crystal & symmetry & system & functional & remark & result & experiment \\
\hline
K₂HF & P4/mmm & - & DFT-PBEsol & - & unit cell dimension a 3.834 Å; lattice parameter c 5.408 Å; density 2.052 g/cm^3; average nearest-neighbour interatomic distance 2.704 Å; shortest H–X distance (X in the first shell) 2.704 Å; longest H–neighbour distance in the first coordination sphere 2.711 Å & - \\
KMgNiO₆I & P312 & +2.4% biaxial strain parallel to (0001) & HSEsol & - & calculated energy gap 3.84 eV & - \\
Zn₄SnGeSi₂N₈ & P1 & -2% biaxial strain parallel to (001) & DFT-PBE & - & unit cell dimension a 5.127 Å; unit-cell parameter b 5.388 Å; lattice parameter c 6.575 Å; density 5.678 g/cm^3; average nearest-neighbour interatomic distance 1.843 Å; shortest N–X distance (X in the first shell) 1.731 Å & - \\
Sn2GeSi & Pmm2 & -1.5% uniaxial strain along [100] & DFT-PBE & - & total energy per atom referenced to zero strain 1.731 meV/atom; uniaxial stress σ (positive in tension) -1.185 GPa & - \\
CaZrO₂S & P4/mmm & - & DFT-PBE & - & V/N 17.6 Å3/atom & - \\
Cr3Ga & Pm-3n & - & DFT-PBE & doubtful: it includes the strain energy of another functional's geometry & formation energy per atom -0.01 eV/atom & formation enthalpy -47.2 kJ/mol (powder, 298 K, direct synthesis calorimetry) \\
HfTi₃N₄ & C2/m & -3% biaxial strain parallel to (100) & PET-OMAD-S (machine-learned potential) & - & V/N 9.5 Å3/atom & - \\
GeSi₂N₄ & Pm & -3% strain along [001], no Poisson relaxation & HSE06@PBE & - & calculated energy gap 5.04 eV & - \\
GaS & - & ultrathin sheet, in the unit cell of GaSe & DFT-HSE06 & - & calculated energy gap 2.20 eV & - \\
zinc-blende CdS & F4̄3m & -3% biaxial strain parallel to (001) & GW (G0W0 from PBE) & - & calculated min. direct gap 1.900 eV & unstrained CdS (zincblende, F-43m): band gap 2.4 eV (300 K, direct) \\
Cs₂SnBr₆ & Fm3̄m & in the unit cell of Cs₂SnI₆ & MACE-MPA-0 (machine-learned potential) & - & B0 2 GPa & - \\
CaCdOTe & Cmcm & - & rev-vdW-DF2 & - & formation energy per atom -1.22 eV/atom & - \\
layered Li2MnO3 & C2/m & -1.5% biaxial strain in the (001) plane & vdW-DF & - & largest local spin magnetic moment μ_spin 2.584 μB & unstrained Li2MnO3 (C2/m): ordered moment 2.345 μB (for Mn, 6 K, neutron powder diffraction) \\
GeS & - & ultrathin sheet & DFT-PBE & doubtful: it relaxed to a cell whose proportions differ from the given one's by over 8%; without LO-TO splitting & highest optical phonon frequency at Γ 336 cm⁻¹ & - \\
Sr₂TiNbO₆ & P4/mmm & -2.4% axial strain in the [001] direction & PET-MAD-S 1.6 (machine-learned potential) & - & total energy per atom referenced to zero strain 7.447 meV/atom; uniaxial stress σ (positive in tension) -8.161 GPa & - \\
In₂S₃ & R3̄m & - & DFT (LDA) & - & lowest ω_opt(Γ) (< 0 if imaginary) -67.89 cm⁻¹ & - \\
MoReTe₄ & P6̄m2 & at p = 3 GPa & DFT-r2SCAN & - & magnetic moment 0.17 μB per atom & - \\
Hf₃WTi₂N₆ & C2/m & in the unit cell of Hf₃ZrTi₂N₆ & LAK & - & calculated energy gap 0.00 eV & - \\
Mn₃Ir₂Pt₃ & Ibam & - & DFT-PBE & - & magnetic moment 0.47 μB per atom & - \\
CuZn₃O₄ & Pm & - & MACE-MPA-0 (machine-learned potential) & - & formation energy per atom -1.28 eV/atom & - \\
pyrochlore Y2Ge2O7 & Fd-3m & +1.2% uniaxial strain along [111] & DFT-PBE & - & directional harmonic mean hole mass ⟨1/mh*⟩⁻¹ 1.671 mₑ; total energy per atom referenced to zero strain 1.202 meV/atom; uniaxial stress σ (positive in tension) 3.013 GPa & - \\
IrRuGeSi & Pmn2₁ & - & PET-OMat-S (machine-learned potential) & without LO-TO splitting & highest optical phonon frequency at Γ 384 cm⁻¹ & - \\
Si₂GeSn & P3m1 & +1.6% biaxial strain parallel to (112̄0) & SevenNet-l3i5 (machine-learned potential) & - & total energy per atom referenced to zero strain 4.208 meV/atom; average in-plane stress (tensile positive) 1.676 GPa & - \\
Pd₂CoNiO₄ & P2/m & -4.5% axial strain in the [001] direction & PET-OMat-S (machine-learned potential) & - & total energy per atom referenced to zero strain 21.44 meV/atom; uniaxial stress σ (positive in tension) -12.43 GPa & - \\